First-principles data

HSE06 hybrid DFT run on SnPtS3Se [C2/m, monoclinic] (remark: doubtful: it includes the strain energy of another functional's geometry) finished: formation energy = -0.45 eV per atom
DFT (PBEsol) run on Ca2Ta2O7 [Fd-3m], -3% uniaxial strain along [111] finished: calculated smallest direct gap = 2.354 eV
DFT (PBEsol) run on CaCuGeH [P4/nmm, tetragonal] finished: bulk modulus = 57 GPa
DFT (PBEsol) run on Zr6CSb [R-3, rhombohedral] finished: formation energy = -0.44 eV per atom
DFT (PBEsol) run on MnCuFe2Pt2Ni6 [I4mm] finished: density of states within about 0.4 eV of the Fermi level = 1.087 states/eV per atom, spin polarisation near the Fermi level = -26.77 %, shear modulus (Hill average) = 91.47 GPa, Young's modulus (Hill average) = 239.9 GPa, highest zone-centre vibration of the computed cell = 286.5 cm⁻¹, largest spin moment on one atom = 3.328 μB
r2SCAN+SOC run on HfPdCuGa2 [I-4m2, tetragonal] finished: formation energy = -0.38 eV per atom
HISS run on L12 Ni3Fe finished: magnetic moment = 1.52 μB per atom; vs expt.: saturation moment per atom 1.2 μB (Cu3Au type, ordered, approximate)
rev-vdW-DF2 run on InAl2P3 [P3m1, trigonal], +1% biaxial strain in the (0001) plane finished: calculated smallest direct gap = 1.791 eV
r2SCAN meta-GGA run on bcc Nb, +0.75% uniaxial strain along [001] finished: density of states within about 0.2 eV of the Fermi level = 1.476 states/eV per atom, mean Fermi velocity = 5.759 10⁵ m/s, Drude plasma energy (mean over directions) = 9.254 eV, Drude plasma energy (in the basal plane) = 9.281 eV, Drude plasma energy (along c) = 9.199 eV, resistivity times mean free path, ρλ (mean over directions) = 3.968 10⁻¹⁶ Ω m²; vs expt.: unstrained Nb (Im-3m): plasma energy 7.91 eV (from infrared Drude fit, optical), product of resistivity and mean free path 3.7 10⁻¹⁶ Ω m² (the empirical constant of Goodman and Kuhn)
EAM (force field) run on Ti5Ta [P-62m, hexagonal] (remark: doubtful: the cell is unstable against strain in DFT) finished: bulk modulus = 110 GPa
DFT (PBEsol) run on Sr3Ca3PbS8 [R-3m, rhombohedral] finished: volume = 25.8 Å³ per atom
HSE06 hybrid DFT run on Ga2Al3As5 [Cm, monoclinic] (remark: without LO-TO splitting) finished: highest zone-center phonon = 374 cm⁻¹